TiO2 (space group Pnma); Buckingham (force field) (remark: doubtful: it relaxed to a cell whose proportions differ from the given one's by over 8%); volume 17 Å³/atom; vs lab value: TiO2 (P42/mnm): volume 10.41 Å³/atom (diffraction)